Computed values

When intermetallic TaNb3 [P4/mmm, tetragonal] (with the lattice vectors of TaMo3) is calculated with GGA-PBEsol, the phonon-limited resistivity at 300 K is 13 μΩ cm. When MoSi2-type Hf2Cu [I4/mmm] is calculated with GGA-PBEsol, the phonon-limited resistivity at 300 K is 25 μΩ cm. When hexagonal HfB2 (pressurized to 5 GPa) is calculated with r²SCAN, the phonon-limited resistivity at 300 K is 5 μΩ cm. Experimentally, HfB2 (P6/mmm) at ambient pressure has a resistivity of 10 μΩ cm. We ran GGA-PBEsol on B2 MgLa [Pm-3m] (+2% uniaxial strain along [001], other dimensions held) and found that its phonon-limited resistivity at 300 K is 44 μΩ cm. We ran GGA-PBEsol on intermetallic Ru2CuNi [P3m1, trigonal] (with the lattice vectors of Ru2IrNi) and found that its phonon-limited resistivity at 300 K is 18 μΩ cm. When TaW [P4/nmm] (4 + 4 superlattice) is calculated with GGA-PBEsol, the phonon-limited resistivity at 300 K is 10 μΩ cm. We ran r²SCAN on rock-salt ScS [Fm-3m] (+0.75% uniaxial strain along [110]) and found that its phonon-limited resistivity at 300 K is 35 μΩ cm. Experimentally, unstrained ScS (Fm-3m) has a resistivity of 20 μΩ cm (300 K). When intermetallic TaCoNiAl [P4mm, tetragonal] is calculated with r²SCAN, the phonon-limited resistivity at 300 K is 18 μΩ cm. We ran GGA-PBEsol on B2 ScAg [Pm-3m] (at 5 GPa) and found that its phonon-limited resistivity at 300 K is 21 μΩ cm. When face-centered tetragonal In is calculated with GGA-PBEsol, the phonon-limited resistivity at 300 K is 8 μΩ cm. As measured, it has a resistivity of 8 μΩ cm (body-centered tetragonal, 273 K). We ran GGA-PBEsol on the titanium tantalum silicide TiTaSi2 [P4/mmm, tetragonal] and found that its phonon-limited resistivity at 300 K is 46 μΩ cm. We ran GGA-PBEsol on Ti4CN3 [P4/mmm, tetragonal] and found that its phonon-limited resistivity at 300 K is 17 μΩ cm. When AuGa2 [Fm-3m] is calculated with GGA-PBEsol, the phonon-limited resistivity at 300 K is 10 μΩ cm. When AuGa2 (Fm-3m) is measured, the resistivity is 13 μΩ cm (295 K, quoted from Jan et al.). We ran GGA-PBEsol on β1-Ni3Si (remark: doubtful) and found that its phonon-limited resistivity at 300 K is 36 μΩ cm. In experiments on it, the resistivity is 80 μΩ cm (295 K, lower end of the range 80–90 quoted in a review's table). When MoP [P-6m2] (+4.5% biaxial strain in the (10-10) plane, other dimensions held) is calculated with GGA-PBEsol, the phonon-limited resistivity at 300 K is 15 μΩ cm. We ran GGA-PBEsol on AlB2-type ZrB2 [P6/mmm, hexagonal] (+1% (10-10) biaxial strain, out-of-plane dimension fixed) and found that its phonon-limited resistivity at 300 K is 5 μΩ cm. In experiments on unstrained ZrB2 (hexagonal, P6/mmm), the resistivity is 9.2 μΩ cm. We ran GGA-PBEsol on Pt [Fm-3m, cubic] (pressurized to 10 GPa) and found that its phonon-limited resistivity at 300 K is 7 μΩ cm. When Pt (Fm-3m) at ambient pressure is measured, the resistivity is 10 μΩ cm (293 K, wire). We ran GGA-PBEsol on rock-salt ScSe [Fm-3m] (+1.5% uniaxial strain along [110]) (remark: doubtful) and found that its phonon-limited resistivity at 300 K is 53 μΩ cm. We ran GGA-PBEsol on body-centered cubic Rb (biaxially strained by -0.8% in the (001) plane) (remark: doubtful: the k-mesh, or the interpolation on it, may be too coarse) and found that its phonon-limited resistivity at 300 K is 14 μΩ cm. In the lab, unstrained Rb (Im-3m) shows a resistivity of 12 μΩ cm (291 K). When hcp Ti (-2.4% (0001) biaxial strain, out-of-plane dimension fixed) is calculated with GGA-PBEsol, the phonon-limited resistivity at 300 K is 43 μΩ cm. Measurements on unstrained Ti (A3, P63/mmc) find a resistivity of 43.5 μΩ cm (273 K). When hexagonal TaB2 (-2.4% [11-20] uniaxial strain) is calculated with r²SCAN, the phonon-limited resistivity at 300 K is 12 μΩ cm. Experimentally, unstrained TaB2 (AlB2 type, P6/mmm) has a resistivity of 33 μΩ cm. When A15 PtV3 is calculated with GGA-PBEsol (remark: doubtful), the phonon-limited resistivity at 300 K is 151 μΩ cm. When face-centered cubic Pd (biaxially strained by +0.75% in the (001) plane) is calculated with GGA-PBEsol, the phonon-limited resistivity at 300 K is 8 μΩ cm. When unstrained Pd (Fm-3m) is measured, the resistivity is 10.8 μΩ cm (293 K). We ran GGA-PBEsol on NiAs-type NiTe [P63/mmc, hexagonal] and found that its phonon-limited resistivity at 300 K is 16 μΩ cm.